DFT results

monoclinic O7 Sb2 Te2 in C2/m, no. 12
functional: r2SCAN+rVV10
volume: 16 A^3/atom

K3TaSe2S2 in Fmm2
functional: r2SCAN+rVV10
volume: 30 A^3/atom

trigonal Bi1 H2 I1 La2 in P-3m1, no. 164
functional: r2SCAN meta-GGA
volume: 24 A^3/atom

orthorhombic Ca1 O3 Ti1 in Imma, no. 74
functional: r2SCAN meta-GGA
volume: 11 A^3/atom
lab value: Ca1 O3 Ti1 (Pnma): volume = 11.17 Å³/atom (298 K, diffraction)

rhombohedral Ba4 I1 Pt2 in R-3m, no. 166
functional: r2SCAN+rVV10
volume: 41 A^3/atom

orthorhombic Co3 Ge5 Pr2 in Ibam, no. 72
functional: r2SCAN meta-GGA
volume: 17 A^3/atom